Relaxed structures from a DFT study of interstitial Al in MoTe2 (P63/mmc)

They can include metastable forms and reference structures, such as a clean host or a free molecule. Learned potentials proposed many of the starting structures, and made any amorphous part.

A periodic cell (AlMo18Te36, charge -1), relaxed in r2SCAN+rVV10:
55
Lattice="10.6266 0 0 5.3133 9.2029 0 0 0 14.1809" pbc="T T T"
Te 10.632 4.196 1.619
Te 8.947 7.111 1.612
Te 12.33 7.116 1.593
Te 7.112 4.108 1.74
Te 1.804 1.047 1.77
Te 5.316 0.993 1.76
Te 8.825 1.059 1.773
Te 3.521 4.107 1.757
Te 5.326 7.111 1.776
Mo 3.561 2.057 3.527
Mo 7.059 2.069 3.525
Mo 10.632 2.408 3.531
Mo 5.322 5.074 3.528
Mo 8.929 5.159 3.529
Mo 12.314 5.182 3.53
Mo 7.404 8.003 3.527
Mo 13.847 7.995 3.529
Mo 10.643 8.06 3.527
Al 15.931 9.195 3.531
Te 1.808 1.047 5.287
Te 5.318 0.993 5.294
Te 8.822 1.061 5.281
Te 3.522 4.105 5.301
Te 7.111 4.104 5.315
Te 5.327 7.109 5.28
Te 10.631 4.197 5.441
Te 8.945 7.112 5.443
Te 12.33 7.118 5.464
Te 3.541 2.043 8.816
Te 7.082 2.043 8.817
Te 10.626 2.043 8.822
Te 5.311 5.11 8.816
Te 8.849 5.11 8.83
Te 12.4 5.112 8.829
Te 7.083 8.181 8.821
Te 10.626 8.184 8.832
Te 14.172 8.183 8.823
Mo 1.776 1.027 10.618
Mo 5.314 1.032 10.618
Mo 8.856 1.03 10.619
Mo 3.549 4.088 10.617
Mo 7.08 4.089 10.617
Mo 10.629 4.09 10.618
Mo 5.318 7.157 10.616
Mo 8.855 7.162 10.619
Mo 12.405 7.164 10.618
Te 3.541 2.045 12.419
Te 7.081 2.045 12.418
Te 10.626 2.044 12.414
Te 5.311 5.111 12.417
Te 8.849 5.109 12.406
Te 12.401 5.11 12.405
Te 7.081 8.181 12.414
Te 10.627 8.183 12.407
Te 14.173 8.182 12.413

A periodic cell (AlMo18Te36, atomic moments summing to 0.9 μB), relaxed in r2SCAN+rVV10 with forces of up to 0.16 eV/Å left:
55
Lattice="10.6266 0 0 5.3133 9.2029 0 0 0 14.1809" pbc="T T T"
Te 10.636 4.208 1.601
Te 8.96 7.11 1.595
Te 12.329 7.119 1.599
Te 1.794 1.038 1.748
Te 7.128 4.115 1.745
Te 5.305 0.994 1.766
Te 8.814 1.068 1.77
Te 3.512 4.099 1.763
Te 5.329 7.093 1.773
Al 0.018 0.007 3.53
Mo 3.525 2.037 3.528
Mo 7.051 2.074 3.527
Mo 10.64 2.43 3.53
Mo 5.32 5.06 3.53
Mo 8.954 5.171 3.528
Mo 12.303 5.172 3.529
Mo 7.425 7.996 3.527
Mo 13.863 8.002 3.528
Mo 10.629 8.064 3.527
Te 1.796 1.037 5.309
Te 5.307 0.994 5.289
Te 8.811 1.067 5.286
Te 3.511 4.098 5.295
Te 7.128 4.113 5.311
Te 5.33 7.093 5.284
Te 10.636 4.21 5.457
Te 8.96 7.11 5.459
Te 12.329 7.12 5.457
Te 3.539 2.042 8.82
Te 7.08 2.043 8.82
Te 10.624 2.044 8.825
Te 5.31 5.108 8.82
Te 8.848 5.109 8.832
Te 12.401 5.112 8.828
Te 7.082 8.179 8.825
Te 10.626 8.184 8.831
Te 14.171 8.183 8.826
Mo 1.776 1.028 10.617
Mo 5.315 1.032 10.618
Mo 8.856 1.031 10.619
Mo 3.549 4.089 10.618
Mo 7.081 4.089 10.618
Mo 10.631 4.094 10.617
Mo 5.319 7.157 10.617
Mo 8.858 7.163 10.619
Mo 12.405 7.164 10.618
Te 3.538 2.043 12.416
Te 7.079 2.044 12.417
Te 10.625 2.045 12.41
Te 5.309 5.109 12.415
Te 8.849 5.108 12.405
Te 12.4 5.11 12.405
Te 7.081 8.18 12.41
Te 10.627 8.182 12.407
Te 14.172 8.181 12.409

A periodic cell (AlMo18Te36, charge -1), relaxed in r2SCAN+rVV10 with forces of up to 0.13 eV/Å left:
55
Lattice="10.6266 0 0 5.3133 9.2029 0 0 0 14.1809" pbc="T T T"
Te 3.567 4.135 1.614
Te 5.228 7.092 1.605
Te 8.93 0.976 1.742
Te 5.344 1.149 1.702
Te 10.673 3.986 1.733
Te 12.476 6.971 1.65
Te 1.891 0.9 1.816
Te 7.056 4.072 1.758
Te 8.867 6.982 1.778
Mo 7.184 2.029 3.542
Mo 10.684 1.972 3.541
Mo 3.66 2.352 3.544
Mo 8.899 4.914 3.544
Mo 12.481 4.918 3.541
Mo 5.192 5.16 3.542
Mo 6.839 7.837 3.54
Mo 14.277 8.117 3.541
Al 11.607 8.503 3.53
Mo 9.126 8.975 3.539
Te 1.89 0.899 5.264
Te 8.931 0.976 5.34
Te 7.055 4.071 5.328
Te 8.864 6.983 5.307
Te 5.346 1.141 5.381
Te 10.674 3.986 5.352
Te 12.478 6.976 5.427
Te 3.568 4.137 5.471
Te 5.229 7.094 5.477
Te 3.532 2.03 8.842
Te 7.08 2.029 8.836
Te 10.622 2.021 8.833
Te 5.305 5.1 8.846
Te 8.847 5.092 8.83
Te 12.38 5.096 8.842
Te 7.077 8.159 8.835
Te 10.612 8.167 8.834
Te 14.154 8.169 8.842
Mo 1.768 1.003 10.631
Mo 5.309 1.012 10.632
Mo 8.852 1.011 10.634
Mo 3.532 4.08 10.632
Mo 7.085 4.075 10.63
Mo 10.616 4.069 10.631
Mo 8.85 7.138 10.63
Mo 12.386 7.147 10.631
Mo 5.305 7.152 10.633
Te 3.53 2.03 12.422
Te 7.08 2.031 12.427
Te 10.624 2.022 12.432
Te 5.308 5.098 12.417
Te 8.847 5.092 12.429
Te 12.381 5.096 12.42
Te 7.079 8.159 12.428
Te 10.612 8.167 12.428
Te 14.152 8.167 12.425

A periodic cell (AlMo38Te76, charge -1), relaxed in r2SCAN+rVV10:
115
Lattice="-12.3977 -9.2029 0 -14.1688 6.1353 0 -7.0844 0 -14.1809" pbc="T T T"
Te -19.485 -4.95 -12.552
Te -10.763 -2.127 -12.551
Te -17.564 4.016 -12.551
Te -17.659 -8.152 -12.383
Te -26.506 -5.131 -12.424
Te -22.993 -5.087 -12.428
Te -15.966 -5.098 -12.43
Te -28.322 -2.081 -12.426
Te -14.199 -2.064 -12.436
Te -24.792 -2.043 -12.448
Te -21.264 -1.987 -12.422
Te -17.709 -2.009 -12.434
Te -26.607 0.986 -12.421
Te -23.061 1.036 -12.426
Te -19.453 1.043 -12.432
Te -15.909 1.008 -12.435
Te -12.393 0.989 -12.431
Te -8.894 1.052 -12.385
Te -21.251 4.04 -12.383
Mo -15.888 -7.133 -10.634
Mo -19.474 -6.766 -10.635
Mo -28.303 -4.159 -10.635
Mo -24.756 -4.067 -10.636
Mo -14.203 -4.094 -10.635
Mo -21.203 -4.034 -10.635
Mo -17.757 -4.046 -10.635
Mo -9.194 -1.218 -10.635
Mo -26.558 -1.064 -10.634
Mo -12.414 -1.088 -10.635
Mo -23.061 -1.002 -10.635
Mo -19.467 -0.987 -10.636
Mo -15.936 -1.022 -10.636
Al -7.082 -0.004 -10.634
Mo -21.251 1.992 -10.636
Mo -14.142 2.017 -10.636
Mo -24.866 2.061 -10.634
Mo -17.647 2.066 -10.636
Mo -10.667 2.073 -10.637
Mo -19.134 4.924 -10.635
Te -17.66 -8.152 -8.885
Te -8.896 1.053 -8.888
Te -21.251 4.039 -8.888
Te -22.994 -5.087 -8.846
Te -15.966 -5.097 -8.839
Te -12.438 -5.15 -8.848
Te -28.323 -2.082 -8.843
Te -14.197 -2.062 -8.834
Te -24.791 -2.045 -8.822
Te -21.262 -1.988 -8.849
Te -17.709 -2.009 -8.837
Te -23.059 1.036 -8.844
Te -19.453 1.042 -8.839
Te -15.908 1.009 -8.837
Te -12.392 0.99 -8.841
Te -14.107 4.071 -8.847
Te -19.485 -4.95 -8.718
Te -10.764 -2.127 -8.718
Te -17.564 4.015 -8.72
Te -19.481 -7.157 -5.353
Te -8.855 -1.022 -5.354
Te -21.255 2.041 -5.352
Te -15.934 -7.156 -5.347
Te -12.399 -7.159 -5.335
Te -24.795 -4.09 -5.334
Te -21.26 -4.085 -5.338
Te -17.705 -4.084 -5.339
Te -14.168 -4.089 -5.34
Te -10.63 -4.099 -5.339
Te -23.027 -1.024 -5.34
Te -19.482 -1.022 -5.343
Te -15.94 -1.021 -5.34
Te -12.405 -1.02 -5.341
Te -5.31 -1.023 -5.35
Te -17.709 2.041 -5.338
Te -14.168 2.048 -5.34
Te -10.629 2.049 -5.347
Te -15.933 5.115 -5.333
Mo -19.481 -5.112 -3.553
Mo -10.628 -2.044 -3.554
Mo -7.087 -2.048 -3.556
Mo -8.854 1.024 -3.555
Mo -5.312 1.025 -3.553
Mo -14.171 -8.178 -3.538
Mo -23.025 -5.113 -3.538
Mo -15.939 -5.114 -3.544
Mo -12.4 -5.113 -3.537
Mo -8.854 -5.115 -3.546
Mo -24.795 -2.044 -3.538
Mo -21.254 -2.041 -3.542
Mo -17.711 -2.041 -3.541
Mo -14.172 -2.044 -3.543
Mo -19.486 1.021 -3.548
Mo -15.936 1.022 -3.541
Mo -12.399 1.024 -3.544
Mo -17.711 4.09 -3.545
Mo -14.167 4.089 -3.535
Te -21.245 -4.089 -1.751
Te -10.621 -4.085 -1.752
Te -7.084 -4.089 -1.75
Te -8.854 -1.022 -1.759
Te -5.32 -1.02 -1.759
Te -17.713 2.041 -1.752
Te -10.622 2.038 -1.752
Te -7.082 2.044 -1.755
Te -15.945 -7.157 -1.743
Te -12.398 -7.158 -1.738
Te -24.794 -4.09 -1.737
Te -17.711 -4.092 -1.749
Te -14.173 -4.087 -1.746
Te -23.024 -1.021 -1.74
Te -19.483 -1.02 -1.745
Te -15.94 -1.02 -1.742
Te -12.395 -1.023 -1.749
Te -14.166 2.044 -1.738
Te -15.941 5.112 -1.741

A periodic cell (AlMo38Te76, atomic moments summing to 0.9 μB), relaxed in r2SCAN+rVV10 with forces of up to 0.10 eV/Å left:
115
Lattice="-12.3977 -9.2029 0 -14.1688 6.1353 0 -7.0844 0 -14.1809" pbc="T T T"
Te -19.485 -4.945 -12.557
Te -17.572 4.013 -12.556
Te -10.751 -2.121 -12.547
Te -24.794 -2.045 -12.454
Te -17.664 -8.151 -12.399
Te -26.518 -5.124 -12.419
Te -22.996 -5.083 -12.429
Te -15.959 -5.096 -12.43
Te -28.326 -2.075 -12.43
Te -14.185 -2.054 -12.434
Te -21.263 -1.989 -12.422
Te -17.703 -2.014 -12.435
Te -26.596 0.989 -12.421
Te -23.056 1.026 -12.434
Te -19.45 1.036 -12.434
Te -15.909 1.006 -12.44
Te -12.399 1.001 -12.437
Te -8.903 1.052 -12.391
Te -21.255 4.027 -12.389
Mo -15.895 -7.135 -10.635
Mo -19.483 -6.751 -10.635
Mo -28.329 -4.146 -10.637
Mo -24.758 -4.062 -10.636
Mo -17.756 -4.056 -10.635
Mo -14.193 -4.09 -10.635
Mo -21.204 -4.038 -10.635
Mo -9.173 -1.211 -10.635
Mo -26.558 -1.066 -10.636
Mo -12.394 -1.063 -10.634
Mo -23.064 -1.003 -10.635
Mo -19.464 -0.991 -10.637
Mo -15.932 -1.019 -10.636
Al -7.047 0.034 -10.635
Mo -21.254 1.983 -10.635
Mo -14.148 2.019 -10.636
Mo -24.84 2.062 -10.635
Mo -17.648 2.064 -10.637
Mo -10.674 2.074 -10.636
Mo -19.142 4.915 -10.636
Te -17.663 -8.153 -8.871
Te -12.427 -5.148 -8.85
Te -8.904 1.052 -8.881
Te -21.253 4.028 -8.882
Te -14.12 4.08 -8.853
Te -22.996 -5.084 -8.843
Te -15.961 -5.096 -8.84
Te -28.327 -2.076 -8.841
Te -14.186 -2.055 -8.835
Te -24.793 -2.047 -8.817
Te -21.262 -1.989 -8.849
Te -17.703 -2.013 -8.838
Te -23.055 1.025 -8.836
Te -19.449 1.035 -8.838
Te -15.91 1.007 -8.833
Te -12.399 1.002 -8.832
Te -19.485 -4.945 -8.712
Te -10.75 -2.121 -8.721
Te -17.571 4.012 -8.718
Te -19.481 -7.156 -5.35
Te -8.856 -1.024 -5.352
Te -15.935 -7.156 -5.344
Te -12.4 -7.16 -5.335
Te -24.795 -4.091 -5.335
Te -21.26 -4.084 -5.337
Te -17.705 -4.083 -5.339
Te -14.168 -4.089 -5.341
Te -10.631 -4.099 -5.339
Te -23.027 -1.025 -5.34
Te -19.483 -1.022 -5.343
Te -15.94 -1.02 -5.339
Te -12.404 -1.02 -5.341
Te -5.311 -1.023 -5.347
Te -21.254 2.04 -5.35
Te -17.708 2.04 -5.336
Te -14.168 2.049 -5.339
Te -10.628 2.048 -5.345
Te -15.933 5.114 -5.333
Mo -19.48 -5.112 -3.552
Mo -10.627 -2.044 -3.553
Mo -7.087 -2.049 -3.554
Mo -8.853 1.021 -3.554
Mo -5.312 1.025 -3.551
Mo -14.17 -8.179 -3.538
Mo -23.024 -5.113 -3.539
Mo -15.939 -5.113 -3.544
Mo -12.4 -5.113 -3.539
Mo -8.853 -5.115 -3.546
Mo -24.796 -2.045 -3.539
Mo -21.254 -2.041 -3.542
Mo -17.711 -2.04 -3.541
Mo -14.171 -2.044 -3.544
Mo -19.486 1.02 -3.547
Mo -15.935 1.022 -3.541
Mo -12.398 1.024 -3.545
Mo -17.71 4.09 -3.545
Mo -14.166 4.089 -3.536
Te -21.245 -4.088 -1.751
Te -10.621 -4.086 -1.753
Te -7.085 -4.09 -1.75
Te -8.855 -1.023 -1.757
Te -5.321 -1.021 -1.759
Te -17.713 2.042 -1.752
Te -10.622 2.037 -1.754
Te -7.083 2.045 -1.754
Te -15.945 -7.156 -1.745
Te -12.398 -7.158 -1.741
Te -24.794 -4.09 -1.739
Te -17.712 -4.091 -1.749
Te -14.174 -4.086 -1.748
Te -23.025 -1.021 -1.742
Te -19.484 -1.02 -1.745
Te -15.94 -1.021 -1.743
Te -12.395 -1.023 -1.749
Te -14.166 2.044 -1.74
Te -15.942 5.112 -1.742

A periodic cell (AlMo18Te36, net moment 1 μB), relaxed in HSE06 with forces of up to 0.24 eV/Å left:
55
Lattice="10.6266 0 0 5.3133 9.2029 0 0 0 14.1809" pbc="T T T"
Te 10.635 4.206 1.631
Te 8.958 7.11 1.628
Te 12.325 7.119 1.629
Te 1.798 1.04 1.767
Te 5.308 1 1.785
Te 8.814 1.059 1.786
Te 3.513 4.097 1.785
Te 7.122 4.11 1.765
Te 5.323 7.094 1.79
Al 0.022 0.014 3.529
Mo 3.534 2.039 3.528
Mo 7.059 2.073 3.527
Mo 10.636 2.416 3.529
Mo 5.324 5.063 3.529
Mo 8.945 5.165 3.528
Mo 12.307 5.174 3.529
Mo 7.409 8 3.527
Mo 13.875 8.007 3.528
Mo 10.632 8.075 3.527
Te 1.799 1.039 5.29
Te 5.309 1 5.27
Te 8.813 1.059 5.27
Te 3.513 4.096 5.273
Te 7.123 4.109 5.291
Te 5.324 7.094 5.267
Te 10.635 4.207 5.427
Te 8.958 7.111 5.427
Te 12.325 7.119 5.427
Te 3.54 2.043 8.843
Te 7.081 2.043 8.844
Te 10.625 2.044 8.847
Te 5.311 5.109 8.843
Te 7.083 8.18 8.847
Te 14.171 8.182 8.848
Te 8.849 5.11 8.854
Te 12.401 5.113 8.851
Te 10.627 8.184 8.853
Mo 1.774 1.026 10.618
Mo 5.314 1.03 10.618
Mo 8.856 1.029 10.619
Mo 3.548 4.089 10.618
Mo 7.08 4.089 10.618
Mo 10.63 4.092 10.617
Mo 5.317 7.157 10.617
Mo 8.857 7.163 10.619
Mo 12.404 7.163 10.618
Te 3.539 2.044 12.393
Te 7.08 2.044 12.394
Te 10.625 2.045 12.389
Te 5.31 5.11 12.392
Te 8.85 5.109 12.382
Te 12.401 5.111 12.383
Te 7.082 8.18 12.389
Te 10.628 8.183 12.384
Te 14.172 8.181 12.388

A periodic cell (AlMo18Te36, charge -1), relaxed in HSE06:
55
Lattice="10.6266 0 0 5.3133 9.2029 0 0 0 14.1809" pbc="T T T"
Te 10.63 4.207 1.644
Te 8.955 7.104 1.638
Te 12.321 7.112 1.619
Te 5.316 0.99 1.783
Te 1.815 1.052 1.798
Te 8.816 1.066 1.801
Te 3.518 4.109 1.78
Te 7.113 4.108 1.764
Te 5.328 7.099 1.803
Mo 3.571 2.062 3.528
Mo 7.048 2.074 3.527
Mo 10.631 2.401 3.529
Mo 5.319 5.061 3.53
Mo 8.921 5.153 3.528
Mo 12.319 5.178 3.529
Mo 7.397 8.005 3.527
Mo 13.856 8 3.527
Mo 10.642 8.068 3.527
Al 15.933 9.196 3.529
Te 5.317 0.99 5.271
Te 1.815 1.051 5.259
Te 8.815 1.065 5.255
Te 3.517 4.108 5.278
Te 7.114 4.106 5.292
Te 5.328 7.1 5.255
Te 10.63 4.208 5.413
Te 8.954 7.104 5.417
Te 12.322 7.113 5.437
Te 3.541 2.044 8.841
Te 7.082 2.044 8.842
Te 10.626 2.044 8.846
Te 5.311 5.11 8.841
Te 8.85 5.11 8.85
Te 12.4 5.112 8.849
Te 7.083 8.181 8.845
Te 14.171 8.183 8.846
Te 10.626 8.184 8.851
Mo 1.776 1.027 10.618
Mo 5.315 1.031 10.619
Mo 8.857 1.03 10.619
Mo 3.549 4.089 10.617
Mo 7.082 4.09 10.618
Mo 10.63 4.093 10.617
Mo 5.318 7.159 10.617
Mo 8.857 7.162 10.618
Mo 12.405 7.164 10.618
Te 3.541 2.045 12.395
Te 7.081 2.045 12.395
Te 10.626 2.045 12.391
Te 5.311 5.111 12.393
Te 8.85 5.109 12.386
Te 12.401 5.111 12.384
Te 7.082 8.181 12.39
Te 10.627 8.182 12.387
Te 14.172 8.182 12.389

A periodic cell (AlMo18Te36, net moment 1 μB), relaxed in DD-RSH-CAM with forces of up to 0.23 eV/Å left:
55
Lattice="10.6266 0 0 5.3133 9.2029 0 0 0 14.1809" pbc="T T T"
Te 10.635 4.205 1.626
Te 8.957 7.111 1.623
Te 12.326 7.12 1.621
Te 1.8 1.041 1.762
Te 5.308 0.999 1.78
Te 8.813 1.06 1.782
Te 3.513 4.098 1.78
Te 7.124 4.111 1.76
Te 5.323 7.093 1.785
Al 0.021 0.014 3.529
Mo 3.535 2.041 3.528
Mo 7.058 2.074 3.527
Mo 10.635 2.417 3.529
Mo 5.323 5.062 3.529
Mo 8.946 5.166 3.528
Mo 12.307 5.174 3.529
Mo 7.409 7.999 3.527
Mo 13.873 8.005 3.528
Mo 10.632 8.075 3.527
Te 1.8 1.04 5.295
Te 5.309 0.999 5.274
Te 8.812 1.06 5.274
Te 3.512 4.097 5.277
Te 7.124 4.11 5.296
Te 5.324 7.093 5.272
Te 10.635 4.206 5.432
Te 8.957 7.111 5.432
Te 12.326 7.12 5.435
Te 3.54 2.043 8.838
Te 7.081 2.043 8.839
Te 10.624 2.043 8.843
Te 5.311 5.109 8.838
Te 12.401 5.112 8.848
Te 7.083 8.18 8.843
Te 10.626 8.184 8.85
Te 14.171 8.182 8.844
Te 8.849 5.11 8.851
Mo 1.775 1.027 10.618
Mo 5.314 1.031 10.618
Mo 8.855 1.03 10.619
Mo 3.549 4.089 10.618
Mo 7.08 4.089 10.618
Mo 10.63 4.092 10.617
Mo 5.318 7.157 10.617
Mo 8.857 7.163 10.619
Mo 12.405 7.164 10.618
Te 3.539 2.044 12.398
Te 7.08 2.044 12.398
Te 10.625 2.045 12.393
Te 5.31 5.11 12.397
Te 8.85 5.109 12.385
Te 12.401 5.111 12.386
Te 7.081 8.18 12.393
Te 10.628 8.183 12.389
Te 14.172 8.181 12.392

A periodic cell (AlMo18Te36, charge -1), relaxed in DD-RSH-CAM:
55
Lattice="10.6266 0 0 5.3133 9.2029 0 0 0 14.1809" pbc="T T T"
Te 10.63 4.207 1.639
Te 8.954 7.105 1.633
Te 12.324 7.114 1.612
Te 5.316 0.989 1.78
Te 1.816 1.052 1.793
Te 8.815 1.067 1.796
Te 3.517 4.109 1.776
Te 7.113 4.108 1.759
Te 5.328 7.098 1.798
Mo 3.57 2.062 3.528
Mo 7.048 2.074 3.527
Mo 10.631 2.402 3.53
Mo 5.319 5.061 3.53
Mo 8.921 5.154 3.528
Mo 12.317 5.18 3.529
Mo 7.398 8.005 3.527
Mo 13.855 7.999 3.527
Mo 10.643 8.065 3.527
Al 15.932 9.195 3.529
Te 5.318 0.989 5.274
Te 1.816 1.052 5.264
Te 8.814 1.066 5.26
Te 3.516 4.109 5.282
Te 7.114 4.106 5.297
Te 5.328 7.099 5.259
Te 10.631 4.208 5.418
Te 8.954 7.105 5.422
Te 12.324 7.115 5.444
Te 3.541 2.043 8.837
Te 7.082 2.043 8.838
Te 10.625 2.043 8.842
Te 5.311 5.11 8.837
Te 8.849 5.11 8.846
Te 12.4 5.112 8.845
Te 7.083 8.181 8.841
Te 10.626 8.184 8.848
Te 14.172 8.183 8.842
Mo 1.776 1.028 10.618
Mo 5.315 1.032 10.619
Mo 8.857 1.03 10.619
Mo 3.549 4.089 10.617
Mo 7.082 4.09 10.618
Mo 10.63 4.092 10.617
Mo 5.318 7.158 10.617
Mo 8.857 7.162 10.618
Mo 12.406 7.164 10.618
Te 3.54 2.044 12.4
Te 7.081 2.044 12.4
Te 10.626 2.045 12.395
Te 5.311 5.111 12.398
Te 8.85 5.109 12.39
Te 12.401 5.111 12.388
Te 7.082 8.181 12.394
Te 10.627 8.182 12.391
Te 14.172 8.182 12.393
